First-principles data

| Crystal | Space group | System | Method | Remark | Result | experiment |
|---|---|---|---|---|---|---|
| Bi12MnO20 | I222 | - | HSE06 hybrid DFT | - | calculated Eg 2.45 eV | - |
| CrWO4 | P21/c | (111) surface | r²SCAN+U | - | specific surface energy 1.25 J/m^2 | - |
| LiBeAl3Si33C36 | Cm, #8 | - | r2SCAN meta-GGA | - | ion-clamped dielectric constant (r²SCAN) 6.72 | - |
| Ni8CoSn4Te8 | P6_3/mmc, #194 | - | r2SCAN meta-GGA | - | crystallographic density Dx 7.94 g/cm3; energy relative to the most stable decomposition products 4 meV per atom; cohesive energy 3.71 eV/atom; density of states at the Fermi energy 0.48 per eV per atom | - |
| B2 PdBe | Pm-3m | (110) surface | r2SCAN meta-GGA | - | vacuum work function 5.07 eV | - |
| Pd6InSnB | F-43m | - | r2SCAN meta-GGA | - | bulk modulus 161 GPa | - |
| gadolinium pyrogermanate (Gd2Ge2O7) | P4_12_12, #92 | - | HSE06 hybrid DFT | - | calculated Eg 5.69 eV | - |
| NiPd3Cu2In2 | C2/m, #12 | (010) surface, no spin | r2SCAN meta-GGA | - | specific surface energy 1.49 J/m^2 | - |
| Ta4Co3Au2 | I4/mmm | - | r2SCAN meta-GGA | the magnetic order is undecided | total magnetic moment per atom 0.57 μB per atom | - |
| MnSc8In22TcS48 | R3, #146 | - | r2SCAN meta-GGA | the magnetic order is undecided | largest atom-resolved magnetic moment 4.24 Bohr magnetons; magnetic polarization J 0.01 T; energy of the lowest non-ferromagnetic order relative to the ferromagnetic state -46.6 meV per magnetic atom | - |
| FeRu2Bi | Fm-3m | - | r2SCAN meta-GGA | - | volume per atom 15.8 Å^3/atom | - |
| Rb4Ag3Cl10 | I4/mmm, #139 | - | r²SCAN+rVV10 | - | bulk modulus 33 GPa | - |
| Mn2In2O7 | Fd-3m, #227 | - | r²SCAN+U | - | crystallographic density Dx 6.50 g/cm3; energy relative to the most stable decomposition products -26 meV per atom | - |
| Zr5Ga2C3 | R-3m | - | r2SCAN meta-GGA | - | shear modulus 105 GPa; elastic modulus 253 GPa | - |
| Mg3WO6 | R3 | ion: Cu, by: interstitial, directions: 1 | a learned potential (on structures that it relaxed and DFT didn't) | - | copper interstitial migration energy along the most favorable pathway (machine-learning potential) 0.58 eV | - |
| Li4ScHf2N5 | P21/m | - | r2SCAN meta-GGA | - | crystallographic density Dx 6.83 g/cm3; energy relative to the most stable decomposition products 2 meV per atom; cohesive energy 5.41 eV/atom | - |
| Cu5Zn8 | I-43m, #217 | (411) surface | r2SCAN meta-GGA | - | specific surface energy 1.47 J/m^2 | - |
| Ge2VO6 | Cmmm, #65 | - | r²SCAN+U | - | largest atom-resolved magnetic moment 0.81 Bohr magnetons; magnetic polarization J 0.00 T; energy of the lowest non-ferromagnetic order relative to the ferromagnetic state -10 meV per magnetic atom | - |
| Mg7Zn8AlOF31 | Cmm2, #35 | - | r²SCAN+rVV10 | - | volume per atom 11.0 Å^3/atom | - |
| tetracalcium trialuminate (Ca4Al6O13) | I-43m, #217 | vacant oxygen site (Va_{O}) | the study of a defect (r²SCAN, against HSE06's band edges) | - | oxygen vacancy formation energy (oxygen-poor limit, EF at midgap) -0.43 eV | - |
| beta-Ca2SiO4 | P21/c | - | r2SCAN meta-GGA | - | heat of formation -3.32 eV/atom | formation enthalpy -2308.5 kJ/mol (β, 298 K) |
| cesium hydride (CsH) | Pm-3m, #221 | (110) surface | r²SCAN+rVV10 | about 0.4 eV less on a face of like energy | CBM depth below vacuum (semi-local functional) 0.01 eV; VBM depth below vacuum (semi-local functional) 3.13 eV | - |
| LiCuZn4Al2O8 | Pm, #6 | - | r2SCAN meta-GGA | - | bulk modulus 127 GPa | - |
| Ni9Sb8 | P-6m2, #187 | - | r2SCAN meta-GGA | - | heat of formation -0.21 eV/atom | - |
| Ta11SeS4 | C2/m, #12 | no spin | r²SCAN+rVV10 | - | crystallographic density Dx 13.23 g/cm3; cohesive energy 7.24 eV/atom; density of states at the Fermi energy 0.424 per eV per atom | - |
| NaSn2Sb2 | R-3m, #166 | - | r²SCAN+rVV10 | - | volume per atom 31.8 Å^3/atom | - |
| LiIrAl2 | Fm-3m, #225 | (221) surface | r2SCAN meta-GGA | - | specific surface energy 1.46 J/m^2 | - |
| Co3Ni3GeP2 | P-62m, #189 | - | DFT-LDA | - | bulk modulus 241 GPa | - |
| AlNbO4 | I41md | - | r2SCAN meta-GGA | - | bulk modulus 229 GPa | - |
| La10Cu7O22 | Cmmm, #65 | - | r²SCAN+U+rVV10 | - | volume per atom 13.3 Å^3/atom | - |
| Al3SbTe2Se | Pca2_1, #29 | - | HSE06 hybrid DFT | - | calculated minimum direct energy gap 2.51 eV; calculated Eg (with SOC) 2.28 eV | - |
| low-temperature lawsonite CaAl2Si2O7(OH)2·H2O | Pna2_1, #33 | - | r2SCAN meta-GGA | - | volume per atom 8.8 Å^3/atom | volume 8.84 Å³/atom (110 K, diffraction) |